Computed values

## strontium zinc molybdenum oxide (Sr2ZnMoO6) (No. 225), P = 4.5 GPa
PET-OMat-S (machine-learned potential) results
V/N: 12.5 Å^3/atom
lab value: Sr2ZnMoO6 (I4/m) at ambient pressure: volume = 12.46 Å³/atom (diffraction)

## cadmium tin sulfide (CdSnS2) (No. 160), uniaxially strained by +0.75% along [1-100]
LDA results
V/N: 25.4 Å^3/atom